half-Heusler MnNiSb: theory against experiment

Resistivity at 300 K
- calculated, DFT (PBEsol): 9.2 μΩ cm
- calculated, phonons alone in PBEsol, with the spins held in order, at 300 K: 9.19 μΩ cm
- lab: 60 μΩ cm (C1_b half-Heusler, approximate)
- lab: 23 μΩ cm (295 K)